{"formula": "lanthanum silver oxysulfide", "sg": "#156", "xc": "DFT (r2SCAN)", "average volume per atom [Å³ per atom]": 22.1, "experimental value": "LaAgOS (P4/nmm): volume = 18.53 Å³/atom (diffraction)"}
{"formula": "CuRhAs", "sg": "#189", "xc": "DFT-PBEsol", "average volume per atom [Å³ per atom]": 14.0}
{"formula": "dilithium oxide", "sg": "#225", "case": "-1% isotropic strain within the (111) plane", "xc": "DFT-PBE", "average volume per atom [Å³ per atom]": 8.5, "experimental value": "unstrained Li2O (Fm-3m): volume = 8.19 Å³/atom (diffraction)"}
{"formula": "Au4NBr", "sg": "#119", "xc": "DFT-PBEsol", "average volume per atom [Å³ per atom]": 18.4}
{"formula": "HfTa3O8", "sg": "R-3", "case": "at 4.5 GPa", "xc": "DFT-PBEsol", "average volume per atom [Å³ per atom]": 10.6}
{"formula": "In6NAs5", "sg": "#156", "xc": "DFT (r2SCAN)", "average volume per atom [Å³ per atom]": 26.2}
{"formula": "ScInO3", "sg": "#194", "case": "+1.5% isotropic strain within the (10-10) plane", "xc": "DFT-PBEsol", "average volume per atom [Å³ per atom]": 13.0}
{"formula": "CuAuBrI", "sg": "#25", "xc": "PET-OMAD-S (machine-learned potential)", "average volume per atom [Å³ per atom]": 27.1}
{"formula": "Cd3SnS2Te2", "sg": "#123", "xc": "DFT (r2SCAN)", "average volume per atom [Å³ per atom]": 25.5}
{"formula": "LaFePtGa2", "sg": "#119", "xc": "DFT-PBE", "average volume per atom [Å³ per atom]": 19.2}
{"formula": "Pb2AsI", "sg": "#38", "case": "under an applied pressure of 1 GPa", "xc": "rev-vdW-DF2", "average volume per atom [Å³ per atom]": 31.8}
{"formula": "Mo3ReS8", "sg": "#44", "case": "+0.5% isotropic strain within the (010) plane", "xc": "PBE+D3(BJ)", "average volume per atom [Å³ per atom]": 17.3}
{"formula": "C15 NbCo2", "case": "+1% isotropic strain within the (001) plane", "xc": "DFT-PBE", "average volume per atom [Å³ per atom]": 12.8, "experimental value": "unstrained NbCo2 (Fd-3m): volume = 12.95 Å³/atom (diffraction)"}
{"formula": "lutetium nickel borocarbide", "sg": "#139", "case": "+1% isotropic strain within the (110) plane", "xc": "PET-OMat-S (machine-learned potential)", "average volume per atom [Å³ per atom]": 10.7}
{"formula": "ZnGeN2", "sg": "P-6m2", "xc": "PBE+D3(BJ)", "average volume per atom [Å³ per atom]": 12.9, "experimental value": "ZnGeN2 (Pna21): volume = 11.40 Å³/atom (diffraction)"}
{"formula": "EuMnCoAs2", "sg": "I-4m2", "case": "+1.2% uniaxial strain along [110]", "xc": "DFT-PBEsol", "average volume per atom [Å³ per atom]": 16.3}
{"formula": "gadolinium oxytelluride", "sg": "#139", "xc": "DFT-PBEsol", "average volume per atom [Å³ per atom]": 19.2, "experimental value": "volume = 19.67 Å³/atom (diffraction)"}
{"formula": "Ru4PdNi3Si4", "sg": "Pm", "xc": "DFT-PBEsol", "average volume per atom [Å³ per atom]": 12.2}
{"formula": "YSc2Al3N6", "sg": "#5", "xc": "DFT-PBEsol", "average volume per atom [Å³ per atom]": 10.4}
{"formula": "NaAuBr2", "sg": "#166", "xc": "PET-OMat-S (machine-learned potential)", "average volume per atom [Å³ per atom]": 26.2}
{"formula": "CaPbH4", "sg": "#187", "xc": "PET-OMat-S (machine-learned potential)", "average volume per atom [Å³ per atom]": 12.1}
{"formula": "titanium monoaluminide", "sg": "#187", "case": "+1.6% isotropic strain within the (11-20) plane", "xc": "EAM (force field)", "average volume per atom [Å³ per atom]": 18.0}
{"formula": "Sc3YIn2Ga3N9", "sg": "#157", "xc": "DFT-PBEsol", "average volume per atom [Å³ per atom]": 11.2}
{"formula": "La2MnNiO6", "sg": "#225", "xc": "DFT-PBE", "average volume per atom [Å³ per atom]": 11.6}
{"formula": "SrCo4BiO7", "sg": "#36", "xc": "PBE+U", "average volume per atom [Å³ per atom]": 14.3}
{"formula": "osmium", "sg": "#194", "case": "under an applied pressure of 2 GPa", "xc": "DFT-PBE", "average volume per atom [Å³ per atom]": 14.2, "experimental value": "Os (P63/mmc) at ambient pressure: volume = 13.99 Å³/atom (diffraction)"}
{"formula": "ordered In0.5Ga1.5O3", "sg": "#8", "case": "-1% isotropic strain within the (010) plane", "xc": "PET-OMat-S (machine-learned potential)", "average volume per atom [Å³ per atom]": 11.7}
{"formula": "Mg3Al", "sg": "#221", "xc": "r2SCAN+rVV10", "average volume per atom [Å³ per atom]": 20.6}
{"formula": "Pb8S3Se5", "sg": "Pmm2", "xc": "DFT (r2SCAN)", "average volume per atom [Å³ per atom]": 28.4}
{"formula": "Re2SeMoO12", "sg": "#99", "xc": "SevenNet-0 (machine-learned potential)", "average volume per atom [Å³ per atom]": 15.2}
{"formula": "infinite-layer CaCuO2", "xc": "DFT-PBEsol", "average volume per atom [Å³ per atom]": 11.5}
{"formula": "Sr2HfSnO6", "sg": "#83", "xc": "MACE-MPA-0+D3(BJ) (machine-learned potential)", "average volume per atom [Å³ per atom]": 13.6}